{"compound": "Li2InSn", "space_group": "Fm-3m", "system": "at 8 GPa", "method": "DFT (LDA)", "D(E) averaged from about 0.2 eV below to about 0.2 eV above EF [states/eV per atom]": 0.240}
{"compound": "Hf3 S3 Sb2", "space_group": "P-62m", "method": "PET-OMAD-S (machine-learned potential)", "enthalpy of formation [eV/atom]": -1.03}
{"compound": "C2 Mo1 Si1", "space_group": "P3m1", "method": "DFT-r2SCAN", "D(E) averaged from about 0.2 eV below to about 0.2 eV above EF [states/eV per atom]": 0.400, "Voigt–Reuss–Hill shear modulus [GPa]": 90.91, "isotropic Young's modulus in the Voigt–Reuss–Hill (VRH) scheme [GPa]": 240.9, "elastic stiffness constant C11 [GPa]": 356.4, "elastic stiffness constant C12 [GPa]": 152.3, "elastic stiffness constant C13 [GPa]": 145.2}
{"compound": "β-CuCl", "method": "r2SCAN0", "calculated energy gap [eV]": 3.33, "measured": "CuCl (phase not stated): band gap = 3.4 eV (4.2 K, direct, at liquid helium temperature)"}
{"compound": "Al2 As3 Ga1", "space_group": "Cm", "system": "Cm order with 44% unlike pairs", "method": "DFT-PBEsol", "volume [Å^3/atom]": 23.0}
{"compound": "Nb1 Si4 W1", "space_group": "Amm2", "system": "+1.2% biaxial strain in the (010) plane", "method": "DFT-PBE", "remark": "doubtful", "strain energy Es [meV atom⁻¹]": 3.965}
{"compound": "SiSn", "space_group": "P63/mmc", "method": "DFT-PBEsol", "elastic stiffness constant C33 [GPa]": 126.6, "elastic stiffness constant C44 [GPa]": 30.64}
{"compound": "C2 Si1 Zr1", "space_group": "P3m1", "system": "P3m1 order with 38% unlike pairs", "method": "DFT-PBE", "remark": "doubtful: the gap is so narrow that the bands may be inverted", "average electron effective mass [m₀]": 0.80}
{"compound": "Mg1 Zn2", "space_group": "C2/c", "method": "DFT-PBE", "ρ [g cm⁻³]": 5.050, "average nearest-neighbor distance [Å]": 2.797, "cell parameter a [Å]": 8.511, "b-axis lattice constant [Å]": 4.847, "c-axis lattice parameter [Å]": 5.839, "lattice angle β of the conventional cell [deg]": 122.2, "measured": "Mg1 Zn2 (η', distorted Ni2In (B8_2) type, P21/m): density = 4.34 g/cm³ (density from lattice constants, precipitate in Al-Zn-Mg alloy, electron diffraction)"}
{"compound": "TiSi2O6", "space_group": "C222", "method": "DFT (LDA)", "volume [Å^3/atom]": 15.2}
{"compound": "C2 Cr3 Mn3 Zn2", "space_group": "P4mm", "method": "DFT-PBE", "D(E) averaged from about 0.2 eV below to about 0.2 eV above EF [states/eV per atom]": 0.984, "spin polarization near the Fermi level [%]": 23.37, "highest spin moment of any atom [Bohr magnetons]": 2.461}
{"compound": "CuO", "space_group": "P63mc", "method": "DFT-PBEsol", "bulk elastic modulus [GPa]": 150}
{"compound": "4H-SiC", "system": "+2% biaxial strain in the (11-20) plane, other dimensions held", "method": "DFT-r2SCAN", "hole eff. mass (directional harmonic avg.) [m₀]": 0.608, "measured": "unstrained SiC (4H, P63mc): hole mass = 1 m_e (density-of-states)"}
{"compound": "C", "space_group": "P43212", "method": "Tersoff (force field)", "volume [Å^3/atom]": 5.8, "measured": "C (Fd-3m): volume = 5.67 Å³/atom (293 K, diffraction)"}
{"compound": "Mg7 O8 Zn1", "space_group": "P2/m", "system": "+1.5% biaxial strain in the (010) plane", "method": "MACE-MPA-0+D3(BJ) (machine-learned potential)", "volume [Å^3/atom]": 9.6}
{"compound": "Ga1 In1 S2", "space_group": "P-6m2", "system": "+4.5% biaxial strain in the (0001) plane", "method": "PBE0@PBE", "calculated minimum direct energy gap [eV]": 1.615}
{"compound": "Pt1 Si1 Zr1", "space_group": "F-43m", "system": "on the lattice of TiPtSi", "method": "DFT-r2SCAN", "ν_VRH": 0.358, "polycrystalline longitudinal sound velocity [km s⁻¹]": 6.104, "polycrystalline shear wave velocity [km s⁻¹]": 2.873, "elastic-constant Debye temperature TD [K]": 375.6}
{"compound": "C1 Ni3 Zn1", "space_group": "Pm-3m", "method": "MACE-MPA-0 (machine-learned potential)", "Voigt–Reuss–Hill shear modulus [GPa]": 69.48, "isotropic Young's modulus in the Voigt–Reuss–Hill (VRH) scheme [GPa]": 184.8, "elastic stiffness constant C11 [GPa]": 324.8, "elastic stiffness constant C12 [GPa]": 109.7, "elastic stiffness constant C44 [GPa]": 51.49, "ν_VRH": 0.330}
{"compound": "Ti2CdPb", "space_group": "Pmmm", "method": "DFT-PBE", "cell parameter a [Å]": 3.084, "b-axis lattice constant [Å]": 4.236, "c-axis lattice parameter [Å]": 6.088, "ρ [g cm⁻³]": 8.672, "average nearest-neighbor distance [Å]": 2.975, "shortest bond length from Pb to its first coordination sphere [Å]": 3.044}
{"compound": "Al8 Cr4 Lu1", "space_group": "I4/mmm", "system": "at 4 GPa", "method": "DFT-PBE", "D(E) averaged from about 0.4 eV below to about 0.4 eV above EF [states/eV per atom]": 0.732}
{"compound": "Ge1 Si1", "space_group": "Pmma", "system": "+1.2% uniaxial strain along [001]", "method": "GFN1-xTB (tight binding)", "frequency of the lowest Γ-point optical mode (negative values denote imaginary frequencies) [cm⁻¹]": 84.54}
{"compound": "EuSe", "space_group": "Fm-3m", "method": "DFT-PBEsol", "magnetic moment [μB per atom]": 3.47, "measured": "saturation moment per atom = 3.35 μB (NaCl type, 0 K, ferromagnetic state in applied field)"}
{"compound": "B1 N1", "space_group": "P63/mmc", "system": "-1% biaxial strain in the (0001) plane", "method": "DFT (LDA)", "calculated energy gap [eV]": 3.52, "measured": "unstrained B1 N1 (hexagonal, P63/mmc): band gap = 5.97 eV (bulk)"}
{"compound": "Mg1 O3 Zn2", "space_group": "P-3m1", "system": "+3% biaxial strain in the (0001) plane", "method": "DFT-PBEsol", "remark": "without LO-TO splitting", "maximum zone-center phonon frequency (no LO-TO splitting) [cm⁻¹]": 530}
{"compound": "SnO2", "system": "sheet", "method": "GLLB-SC", "calculated energy gap [eV]": 5.23}
{"compound": "SnSiO4", "space_group": "Cmmm", "system": "+1% biaxial strain in the (001) plane, other dimensions held", "method": "PBE0@PBE", "calculated energy gap [eV]": 4.50}
{"compound": "Ca1 Na1 O2", "space_group": "P4/mmm", "method": "DFT-r2SCAN", "volume [Å^3/atom]": 13.5}
{"compound": "Li1 Mg1 Sn1", "space_group": "F-43m", "method": "PBE+D3(BJ)", "elastic stiffness constant C44 [GPa]": 26.18, "ν_VRH": 0.259, "polycrystalline longitudinal sound velocity [km s⁻¹]": 4.090, "polycrystalline shear wave velocity [km s⁻¹]": 2.334, "elastic-constant Debye temperature TD [K]": 277.4}
{"compound": "MgZnO2", "space_group": "P-4m2", "system": "+1.2% biaxial strain in the (001) plane", "method": "GLLB-SC", "average electron effective mass [m₀]": 0.35}
{"compound": "Nb2 O6 Pb1 Sr1", "space_group": "P4/mmm", "method": "DFT-PBEsol", "D(E) averaged from about 0.2 eV below to about 0.2 eV above EF [states/eV per atom]": 0.308}
{"compound": "NaSr2LaTi4O12", "space_group": "P-42m", "system": "-0.8% biaxial strain in the (001) plane", "method": "revPBE+U", "volume [Å^3/atom]": 12.2}
{"compound": "P2 Ta1 V1", "space_group": "C2", "system": "+1% biaxial strain in the (001) plane, other dimensions held", "method": "DFT-PBEsol", "strain energy Es [meV atom⁻¹]": 4.240, "mean biaxial stress (tension positive) [GPa]": 4.751}